Task: estimate the DFT (PBE) result for hexagonal TiO2 [P6222, no. 180].
Answer: theoretical lowest direct band-gap energy E_dir 3.352 eV
Measurements on TiO2 (anatase, I41/amd) find a smallest direct gap of 3.98 eV (experiment quoted from earlier work).

Q: What does GLLB-SC give for yellow TlI?
A: The theoretical lowest direct band-gap energy E_dir is 3.648 eV.
As measured, it has a band gap of 2.79 eV.